DFT results

Task: estimate the DFT-HSE06 result for C2MoW (P-6m2, hexagonal) (in the unit cell of NbMoC2).
Answer: electronic density of states near the Fermi level (within about 0.2 eV) 0.142 states/eV per atom, GH 256.1 GPa, modulus of elasticity (Hill average) 610.6 GPa, elastic stiffness constant C11 603.6 GPa, elastic stiffness constant C12 186.6 GPa and elastic stiffness constant C13 133.1 GPa

Q: What does DFT (LDA) give for Ge2LaMnTi (I-4m2, tetragonal)?
A: The elastic stiffness constant C13 is 84.42 GPa, the elastic stiffness constant C33 is 179.2 GPa, the elastic stiffness constant C44 is 67.46 GPa, the maximum site-projected spin moment is 1.823 μ_B, the magnetocrystalline anisotropy energy (MAE, easy axis positive) is 0.025 meV atom⁻¹ and the magnetocrystalline anisotropy constant K (K > 0 for an easy axis) is 0.219 MJ/m³.

Task: estimate the MACE-MPA-0 (machine-learned potential) result for CdI3Na (R-3, rhombohedral).
Answer: elastic stiffness constant C44 4.67 GPa, Voigt-Reuss-Hill Poisson ratio ν_VRH 0.370, isotropic aggregate VP 2.251 km s⁻¹, vt (polycrystal) 1.021 km s⁻¹ and Debye temperature derived from elastic moduli 102.1 K

Q: What does PBEsol+D3 give for AsIn8P7 (Fmm2, orthorhombic)?
A: The calculated band gap is 0.37 eV.

Task: estimate the DFT-PBEsol result for GeRh2SiSr2 (P4mm, tetragonal).
Answer: bulk modulus K 38 GPa

Q: What does DFT-HSE06 give for TiNiPt2AlGa (Amm2)?
A: The electronic density of states near the Fermi level (within about 0.4 eV) is 0.499 states/eV per atom.

Q: What does DFT-PBEsol give for Al7Co2Ni3Pt2 (P4/mmm, tetragonal) (+1% (001) biaxial strain)?
A: The calculated band gap is 0.00 eV.

Task: estimate the DFT-r2SCAN result for AlNi2PtSc4 (R-3m, rhombohedral).
Answer: ΔEf -0.70 eV per atom

Task: estimate the r2SCAN+rVV10 result for Mo2VReTe8 (Imm2).
Answer: calculated band gap 0.53 eV

Task: estimate the DFT-HSE06 result for RbTaP2O8 (C2/m).
Answer: mean atomic volume 16.4 A^3/atom

Q: What does MACE-MPA-0 (machine-learned potential) give for FeLiO6Pb2 (I4/m, tetragonal)?
A: The mean atomic volume is 11.9 A^3/atom.

Q: What does r2SCAN+rVV10 give for ReTe6Zr2 (C2/m, monoclinic)?
A: The electronic density of states near the Fermi level (within about 0.2 eV) is 0.441 states/eV per atom.

Task: estimate the SevenNet-0 (machine-learned potential) result for AgIrO6Pd2 (R3, rhombohedral).
Answer: GH 22.99 GPa, modulus of elasticity (Hill average) 65.07 GPa, elastic stiffness constant C11 194.6 GPa, elastic stiffness constant C12 142.1 GPa, elastic stiffness constant C13 104.7 GPa and elastic stiffness constant C33 126.1 GPa

Q: What does TASK give for MgNOSc (Pbcm, orthorhombic)?
A: The effective mass of electrons is 0.70 m0.

Q: What does DFT-r2SCAN give for AuMgPd2 (P42/mmc, tetragonal) (uniaxial strain ε = +1% along [110])?
A: The mean strain normal to the load axis is -0.326 %.

Task: estimate the DFT-PBEsol result for Hg2Mg2S5Sn (R3m, rhombohedral) (pressure: 12 GPa).
Answer: electronic density of states near the Fermi level (within about 0.2 eV) 0.136 states/eV per atom

Task: estimate the PET-OMat-S (machine-learned potential) result for Nb3Co3Cu4 (P3m1).
Answer: elastic stiffness constant C11 170.3 GPa, elastic stiffness constant C12 180.4 GPa, elastic stiffness constant C13 92.64 GPa, elastic stiffness constant C33 257.5 GPa and elastic stiffness constant C44 46.62 GPa

Task: estimate the DFT (LDA) result for Fe2Co2In (R-3m).
Answer: elastic stiffness constant C13 130.4 GPa, elastic stiffness constant C33 304.4 GPa, elastic stiffness constant C44 63.94 GPa, maximum site-projected spin moment 2.469 μ_B, magnetocrystalline anisotropy energy (MAE, easy axis positive) 0.156 meV atom⁻¹ and magnetocrystalline anisotropy constant K (K > 0 for an easy axis) 2.078 MJ/m³

Task: estimate the DFT-PBEsol result for NiPd7B4 (Cm).
Answer: electronic density of states near the Fermi level (within about 0.4 eV) 0.284 states/eV per atom

Task: estimate the DFT-r2SCAN result for CCo3 (R-3c, rhombohedral).
Answer: electronic density of states near the Fermi level (within about 0.2 eV) 0.711 states/eV per atom, electron spin polarization in an energy window around EF -69.88 % and maximum site-projected spin moment 1.348 μ_B

Q: What does LDA (VWN) give for Ag2AlMgSc4 (R-3m, rhombohedral)?
A: The electronic density of states near the Fermi level (within about 0.2 eV) is 1.127 states/eV per atom.

Q: What does HSE06@PBE give for zinc-blende MgTe?
A: The calculated band gap is 3.24 eV.
Measurements on it find a band gap of 3.5 eV (quoted in the Experimental column of Table 1).

Q: What does DFT-HSE06 give for B6CaO12Pb2 (R-3, rhombohedral)?
A: The mass density is 4.475 g/cm^3, the ⟨dNN⟩ is 1.503 Å, the unit cell dimension a is 7.145 Å, the lattice parameter c is 17.91 Å and the average nearest-neighbor distance at the 9-coordinate Pb site is 2.815 Å.

Q: What does PBE0-1/3 give for CuF6Ge (P-1, triclinic)?
A: The calculated band gap is 7.19 eV.

Q: What does DFT-PBEsol give for AgBaNaSe2 (Cmme, orthorhombic) (remark: doubtful)?
A: The hole eff. mass (directional harmonic avg.) is 0.602 m0.

Task: estimate the OFR2 result for Au2Na2S5Se (C2, monoclinic).
Answer: effective mass of electrons 0.51 m0

Q: What does PBEsol+D3(BJ) give for AgAlO2 (P63/mmc) (+4.5% shear strain between [0001] and [11-20])?
A: The effective mass of electrons is 0.49 m0.

Q: What does DFT-r2SCAN give for PtS (P42/mmc) (+0.75% biaxial strain in the (001) plane)?
A: The unit cell dimension a is 3.523 Å, the lattice parameter c is 6.075 Å, the mass density is 10.01 g/cm^3, the ⟨dNN⟩ is 2.326 Å, the shortest S nearest-neighbour distance is 2.326 Å and the maximum first-shell bond length around sulfur is 2.326 Å.
Measurements on unstrained PtS (cooperite, P42/mmc) find a = 3.47, c = 6.11 Å (298 K, X-ray diffraction) and a density of 10.254 g/cm³ (298 K, X-ray diffraction).

Q: What does GAM give for Ge6Ir4Mn (I-42m, tetragonal) (remark: not the ground state)?
A: The total magnetic moment per atom is 0.44 μB per atom.

Task: estimate the DFT-r2SCAN result for BaHfO6Ti2 (P4/mmm, tetragonal).
Answer: mean atomic volume 11.8 A^3/atom

Q: What does SevenNet-l3i5 (machine-learned potential) give for KOP2RbSc2 (I4mm, tetragonal)?
A: The GH is 20.61 GPa, the modulus of elasticity (Hill average) is 49.11 GPa, the elastic stiffness constant C11 is 112.7 GPa, the elastic stiffness constant C12 is 51.45 GPa, the elastic stiffness constant C13 is 7.69 GPa and the elastic stiffness constant C33 is 12.04 GPa.

Task: estimate the N12 result for GeMo2Si3Ta4Zr2 (C2, monoclinic).
Answer: ΔEf -0.62 eV per atom